First-principles data

La2InO2 (Cmcm, #63), no spin by r2SCAN meta-GGA => atomic volume 24.7 Å³/atom
CdAlSbSe (I212121, #24) by r2SCAN meta-GGA => atomic volume 29.0 Å³/atom
Nb6AlSn (Pm-3) by r2SCAN meta-GGA => atomic volume 18.0 Å³/atom
half-Heusler ZrNiSn (F-43m) by r²SCANh => atomic volume 18.9 Å³/atom; vs experimental value: volume 18.91 Å³/atom (diffraction)
Ni2Mo3Se4 (P-1, #2) by r2SCAN meta-GGA => atomic volume 19.4 Å³/atom
La4Ag (I4/m, #87) by r2SCAN meta-GGA => atomic volume 33.8 Å³/atom
Ca6N2Te3 (R-3c, #167) by r²SCAN+rVV10 => atomic volume 24.6 Å³/atom
Ti8CN2 (C2/m) by r2SCAN meta-GGA => atomic volume 13.6 Å³/atom
GdFe5Si3 (P4/mmm, #123) by r²SCAN+rVV10 => atomic volume 13.6 Å³/atom
LiGaGe (P63mc, #186) by r2SCAN meta-GGA => atomic volume 17.1 Å³/atom; vs experimental value: volume 17.07 Å³/atom (diffraction)
Ba4Bi2O (I4mm, #107) by r²SCAN+rVV10 => atomic volume 37.1 Å³/atom
TiTe (P63/mmc, #194) by r²SCAN+rVV10 => atomic volume 22.7 Å³/atom; vs experimental value: volume 20.34 Å³/atom (diffraction)
ErNiGe (Pnma, #62) by r2SCAN meta-GGA => atomic volume 17.1 Å³/atom
CaRu2Ge2 (I4/mmm, #139) by r2SCAN meta-GGA => atomic volume 18.1 Å³/atom
FeN (F-43m, #216) by r2SCAN meta-GGA => atomic volume 10.9 Å³/atom; vs experimental value: volume 9.99 Å³/atom (diffraction)
perovskite DyFeO3 by r2SCAN meta-GGA => atomic volume 11.2 Å³/atom; vs experimental value: volume 11.31 Å³/atom (293 K, diffraction)
NaNbO3 (R3c) by HSEsol => atomic volume 11.7 Å³/atom; vs experimental value: volume 11.93 Å³/atom (84 K, diffraction)
SrNi4As2 (R-3m, #166) by r2SCAN meta-GGA => atomic volume 15.5 Å³/atom
Ag16Al15BSe8S24 (P1, #1) by r²SCANh => atomic volume 21.6 Å³/atom
TbAg8Al4 (I4/mmm, #139) by r2SCAN meta-GGA => atomic volume 18.2 Å³/atom
half-Heusler LiZnP by r2SCAN meta-GGA => atomic volume 15.5 Å³/atom; vs experimental value: volume 16.08 Å³/atom (diffraction)
skippenite (Bi2TeSe2) (R-3m, #166) by optB86b-vdW => atomic volume 30.8 Å³/atom; vs experimental value: volume 29.43 Å³/atom (diffraction)
Be8Si8Sb15N (C2, #5) by HSE06 hybrid DFT => atomic volume 22.9 Å³/atom
Nb2Se2S (P21/m, #11) by r²SCAN+rVV10 => atomic volume 19.3 Å³/atom
La2MgMoO6 (P-1, #2) by r2SCAN meta-GGA => atomic volume 12.6 Å³/atom
La2AlTe (Cmcm) by r²SCAN+rVV10 => atomic volume 32.1 Å³/atom
ZrTiSe4 (P2/m, #10) by r²SCAN+D4 => atomic volume 24.2 Å³/atom; vs experimental value: volume 23.13 Å³/atom (diffraction)
CdGa6Te10 (C2) by r²SCAN+rVV10 => atomic volume 31.5 Å³/atom
cubic Co3O4 by r²SCAN+U => atomic volume 9.4 Å³/atom; vs experimental value: volume 9.43 Å³/atom (301 K, diffraction)
schafarzikite-type MnSb2O4 by r²SCAN+U => atomic volume 16.5 Å³/atom
K2HfF6 (C2/c, #15) by r²SCAN+rVV10 => atomic volume 13.9 Å³/atom
Ca3LaIr (C2/m, #12) by r2SCAN meta-GGA => atomic volume 34.7 Å³/atom